Simulation summary

crystal & symmetry & system & functional & computed minimum vertical band gap [eV] & observed \\
\hline
Ga1 Te1 & R$\bar{3}$m & constrained to the GaSe lattice & mTASK & 2.953 & Ga1 Te1 (P63/mmc): smallest direct gap = 1.45 eV (film, optical transmission) \\
Li5NCl2 & Immm & on the lattice of Li5NBr2 & GGA-PBEsol & 2.213 & - \\
SrSnSeO6 & P312 & - & PBEsol+D3(BJ) & 1.998 & - \\
Hf1 O4 Pb1 & Pmmm & - & r²SCAN0 & 2.730 & - \\
cubic InP & F$\bar{4}$3m & under uniaxial strain of +1.6% in the [110] direction & HSE & 1.269 & unstrained InP (F-43m): band gap = 1.35 eV (300 K) \\
KAu & P-6m2 & - & DD-r²SCANH & 3.592 & - \\
ScGa2AlN4 & Amm2 & - & HSE & 3.881 & - \\
B1 Be2 F2 K1 O3 & R32 & (10$\bar{1}$0) biaxial strain, ε = -0.75% & GGA-PBEsol & 6.185 & unstrained B1 Be2 F2 K1 O3 (R32): optical gap = 8.45 eV (UV absorption edge) \\
H1 S1 Y1 & P$\bar{6}$m2 & - & MN15 & 4.744 & - \\
zinc-blende InSb & F$\bar{4}$3m & - & HISS+SOC & 0.485 & band gap = 0.18 eV (sphalerite, at Γ) \\
Cd1 Cs1 Li1 O2 & P3m1 & - & MVS & 2.189 & - \\
Se1 Sr3 Te2 & Immm & - & HSE & 3.108 & - \\